Calculated properties

DFT-PBEsol run on monoclinic AsCdP (C2, no. 5) finished: lowest optical phonon at the zone centre (negative if imaginary) = 55.27 cm⁻¹, mean lattice thermal conductivity at 300 K = 3.568 W/(m K), mean lattice thermal conductivity at 300 K with a single isotope of each element = 3.603 W/(m K)
hybrid DFT (HSE06) run on orthorhombic-I ZrO2 (Pbca) finished: computed smallest direct gap = 5.519 eV [measured: ZrO2 (monoclinic, P21/c): smallest direct gap = 5.3 eV (electron energy loss spectroscopy)]
DFT (r2SCAN) run on triclinic Hg4SSe7Zn4 (P1, no. 1) finished: mean distance from Se to its 4 nearest neighbours = 2.564 Å
PBEsol+SOC run on GdSnAl3 (I4mm), on the lattice of GdGaAl3 finished: density of states within about 0.2 eV of the Fermi level = 0.597 states/eV per atom, largest spin moment on one atom = 6.678 μB, largest orbital moment on one atom, in size = 0.143 μB
DFT (r2SCAN) run on trigonal C2Nb3Sn2Ti (P3m1, no. 156) finished: computed band gap = 0.0 eV
r2SCAN-L run on tetragonal Sc4Se3Si (I4/mmm, no. 139), +2% uniaxial deformation along [100] finished: computed band gap = 0.0 eV
rigid-ion Morse (force field) run on trigonal Ge2O6Sn (P-31m, no. 162) finished: volume = 10 Å³ per atom
PET-OMAD-S (machine-learned potential) run on cubic AgPd2Zn (Fm-3m, no. 225), at 8 GPa (remark: without LO-TO splitting) finished: top optical phonon = 225 cm⁻¹
DFT (r2SCAN) run on orthorhombic NiO4Pd2 (Cmmm, no. 65) finished: density of states within about 0.4 eV of the Fermi level = 0.587 states/eV per atom, highest zone-centre vibration of the computed cell = 556.2 cm⁻¹
hybrid DFT (HSE06) run on cubic CuPd6Pt (Fm-3m, no. 225) finished: energy of formation = -0.1 eV per atom
DD-r2SCANH run on monoclinic Ca4Se5Sr2Te (C2, no. 5) finished: computed band gap = 3.5 eV
DFT-PBEsol run on trigonal GeSe3Sn2 (P3m1, no. 156), biaxially strained by -1.6% in the (11-20) plane finished: lattice constant a = 4.069 Å, lattice constant c = 9.981 Å, density = 6.264 g/cm³, mean distance to the nearest neighbour = 2.844 Å, shortest distance from Ge to its first shell of neighbours = 2.775 Å, longest distance from Ge to its first shell of neighbours = 2.820 Å
DFT (LDA) run on trigonal MoSe3TeZr (P3m1, no. 156), biaxially strained by -1% in the (0001) plane finished: density of states within about 0.2 eV of the Fermi level = 0.441 states/eV per atom, energy relative to the unstrained cell = 2.004 meV/atom, mean in-plane stress, positive in tension = -1.238 GPa
rVV10 run on rhombohedral BiGeTe3 (R-3, no. 148) finished: density = 6.346 g/cm³, mean distance to the nearest neighbour = 2.733 Å, lattice constant a = 7.521 Å, lattice constant c = 21.30 Å, mean distance from the Bi site to its 6 nearest neighbours = 3.227 Å
DFT (r2SCAN) run on xenotime YPO4 (I41/amd) finished: lattice constant a = 6.891 Å, lattice constant c = 6.029 Å, density = 4.265 g/cm³, mean distance to the nearest neighbour = 1.667 Å, mean distance from Y to its 8 nearest neighbours = 2.346 Å [measured: a = 6.895, c = 6.028 Å (diffraction), density = 4.277 g/cm³ (xenotime, X-ray cell)]
DFT-PBEsol run on cubic RuTa3 (Fm-3m, no. 225) finished: volume = 16 Å³ per atom